DFT results

| Formula | Space group | Method | Remark | Heat of formation [eV/atom] | expt. |
|---|---|---|---|---|---|
| In3Ga4AlN8 | Pm | PBE+D3 | doubtful: it includes the strain energy of another functional's geometry | -0.41 | - |
| MoCoNi | P3m1 | PET-OMat-S (machine-learned potential) | - | 0.20 | - |
| spinel CdAl2O4 | - | PW91 | - | -2.47 | formation enthalpy -1917 kJ/mol, or -2.838 eV/atom (298 K, Kubaschewski's thermochemical tables) |
| La2YTaO7 | Cmmm | PBEsol | doubtful: it includes the strain energy of another functional's geometry | -3.34 | - |
| Mg4NSbCl2 | I-4m2 | PBEsol | - | -0.86 | - |
| MnO | R-3m | r2SCAN | doubtful: it includes the strain energy of another functional's geometry | -1.93 | MnO (cubic, Fm-3m): formation enthalpy -385.1 kJ/mol (298 K) |
| Pb2ZrTiO6 | P4/mmm | r2SCAN | doubtful: it includes the strain energy of another functional's geometry | -2.62 | - |
| beta-GeTe | - | rVV10 | - | -0.10 | GeTe (R3m): formation enthalpy -33.4 kJ/mol (298 K) |